First-principles data

## HfPtSi (P63mc)
PBEsol results
cell volume per atom: 17 Å³/atom
experiment: HfPtSi (Pnma): volume = 15.91 Å³/atom (diffraction)

## KScS2 (P-3m1)
LDA results
ΔE_f: -2.1 eV/atom

## TiAg2 (P4/nmm)
HSE06 results
ΔE_f: 0.0 eV/atom

## anhydrite (CaSO4) (Cmcm), +0.8% uniaxial strain along [100]
r²SCAN results
unit cell dimension a: 7.062 Å
cell length b: 6.192 Å
cell length c: 7.010 Å
volumetric mass density: 2.950 g/cm3
nearest-neighbor distance averaged over all atoms: 1.624 Å
d_min(S–first shell): 1.479 Å
experiment: CaSO4 (Cmcm): a = 6.992, b = 6.241, c = 7 Å (diffraction, on the paper's own axes); unstrained CaSO4 (Cmcm): density = 2.96 g/cm³ (anhydrous)

## HfCoNiSi3 (R3m), -0.5% biaxial strain in the (0001) plane
r²SCAN results
softest optical mode frequency at q = 0 (negative if unstable): 116.9 1/cm

## HgZnTe2 (P-4m2), +3% biaxial strain in the (001) plane, other dimensions held
PBEsol results
strain-induced change in total energy: 15.43 meV per atom
average of the two in-plane principal stresses (tension taken as positive): 2.544 GPa

## ScCu2Ga (P4/mmm)
HSE06 results
density of states within about 0.2 eV of the Fermi energy: 0.321 states/eV per atom
average Fermi velocity: 6.425 10⁵ m/s
arithmetic mean of the Voigt and Reuss shear moduli: 23.42 GPa
modulus of elasticity (Hill average): 64.76 GPa
elastic stiffness coefficient c11: 117.8 GPa
elastic stiffness coefficient c12: 65.26 GPa

## Cu (copper) (Fm-3m)
TM results
computed band gap E_g: 0.0 eV
experiment: band gap = 0 eV (a metal, no gap)

## LaPd2B2C (I4/mmm)
r2SCAN+SOC results
ΔE_f: -0.6 eV/atom

## MgTe (magnesium telluride) (P3m1)
r²SCAN results
remark: without LO-TO splitting
maximum zone-center phonon frequency (no LO-TO splitting): 287 1/cm

## Lu2Sc4Bi3Te3 (C2/m)
r²SCAN results
density of states within about 0.4 eV of the Fermi energy: 0.550 states/eV per atom
maximum zone-centre vibrational frequency of the computational cell: 191.7 1/cm
mixing energy relative to Sc2BiTe and Lu2BiTe in the R-3m structure: -0.325 meV per atom

## 3R-molybdenum diselenide (R3m), +1.5% uniaxial strain along [1-100], other dimensions held
PET-MAD-S 1.6+D3(BJ) (machine-learned potential) results
softest optical mode frequency at q = 0 (negative if unstable): 156.8 1/cm

## AgPd (P4/nmm), 2 + 2 superlattice
PBEsol results
density of states within about 0.4 eV of the Fermi energy: 0.773 states/eV per atom
Drude plasma energy ħω_p averaged over directions: 6.136 eV
Drude ħω_p (ab-plane component): 6.361 eV
c-axis Drude plasma frequency: 5.658 eV
product of resistivity and electron mean free path, averaged over directions: 9.286 10⁻¹⁶ Ω m²
ρλ figure of merit for basal-plane transport: 8.212 10⁻¹⁶ Ω m²

## Sc2SbTe (R-3m)
PET-OMat-S (machine-learned potential) results
remark: without LO-TO splitting
maximum zone-center phonon frequency (no LO-TO splitting): 209 1/cm

## Ga6As5Sb (P3m1)
GFN1-xTB (tight binding) results
softest optical mode frequency at q = 0 (negative if unstable): 25.08 1/cm

## Ca4Sn6AlZn (P1)
HSE06 results
density of states within about 0.4 eV of the Fermi energy: 0.389 states/eV per atom
mixing energy relative to Ca2Sn3Al and Ca2Sn3Zn in the Cm structure: 0.418 meV per atom

## N2S3O (Cc)
rVV10 results
softest optical mode frequency at q = 0 (negative if unstable): 62.21 1/cm

## NiSnF6 (R-3), at 2.5 GPa
HSEsol results
magnetic moment: 0.2 μB per atom

## WOF3 (Cmcm), +2.4% biaxial strain in the (100) plane, other dimensions held
HISS+SOC results
computed band gap E_g: 0.0 eV

## NbWMoC3 (Cm)
r2SCAN+SOC results
density of states within about 0.2 eV of the Fermi energy: 0.459 states/eV per atom

## NaNbO3 (sodium niobate) (P4mm)
r²SCAN results
softest optical mode frequency at q = 0 (negative if unstable): 34.98 1/cm

## BiInSe3 (R3m), at 3 GPa
PET-OMat-S+D3(BJ) (machine-learned potential) results
softest optical mode frequency at q = 0 (negative if unstable): 52.27 1/cm

## zincblende zinc selenide (F-43m), -2% biaxial strain in the (110) plane
LDA results
computed lowest direct bandgap: 1.277 eV
experiment: unstrained ZnSe (F-43m): band gap = 2.67 eV (300 K, direct)

## KAuSe2O8 (P-1), on the lattice of RbAuSe2O8
PBEsol results
softest optical mode frequency at q = 0 (negative if unstable): 27.22 1/cm
orientationally averaged electronic relative permittivity ε_r,∞: 3.263
orientationally averaged refractive index in the long-wavelength limit: 1.806

## GaAlB2Sb4 (Pmm2), +3% biaxial strain in the (001) plane, other dimensions held
PET-OMat-S (machine-learned potential) results
strain-induced change in total energy: 18.35 meV per atom
average of the two in-plane principal stresses (tension taken as positive): 3.844 GPa

## Ag2ZnSiS2TeSe (Cm)
MACE-MPA-0 (machine-learned potential) results
arithmetic mean of the Voigt and Reuss shear moduli: 14.63 GPa
modulus of elasticity (Hill average): 39.66 GPa
maximum zone-centre vibrational frequency of the computational cell: 417.0 1/cm
mixing energy relative to Ag2ZnSiS2Se2 and Ag2ZnSiS2Te2 in the Fmm2 structure: -0.174 meV per atom
VRH Poisson's ratio: 0.355
longitudinal wave speed c_L in a polycrystal: 3.638 km s⁻¹

## NiGe (P4/nmm), -4.5% biaxial strain in the (110) plane
PBEsol results
remark: without LO-TO splitting
maximum zone-center phonon frequency (no LO-TO splitting): 364 1/cm

## MnCo2Sn (Fm-3m)
HSEsol results
density of states within about 0.2 eV of the Fermi energy: 0.634 states/eV per atom
degree of spin polarisation around E_F: -56.59 %
highest spin magnetic moment among all atomic sites: 3.866 μB
experiment: ordered moment = 4 μB (L2_1, for Mn)

## Nb3Al5 (Fmm2)
PBEsol results
density of states within about 0.2 eV of the Fermi energy: 0.680 states/eV per atom
arithmetic mean of the Voigt and Reuss shear moduli: 53.56 GPa
modulus of elasticity (Hill average): 141.2 GPa
VRH Poisson's ratio: 0.318
longitudinal wave speed c_L in a polycrystal: 6.200 km s⁻¹
transverse sound velocity v_t of the polycrystalline aggregate: 3.205 km s⁻¹

## TiTa4 (R-3m), -1.2% biaxial strain in the (0001) plane
HISS results
density of states within about 0.2 eV of the Fermi energy: 0.913 states/eV per atom
strain-induced change in total energy: 5.933 meV per atom
average of the two in-plane principal stresses (tension taken as positive): -4.895 GPa

## TiZrV2N4 (P3m1), on the lattice of TiNbV2N4
BEEF-vdW results
density of states within about 0.2 eV of the Fermi energy: 0.554 states/eV per atom

## In4AlSb5 (I-4m2)
HSE06 results
computed band gap E_g: 0.6 eV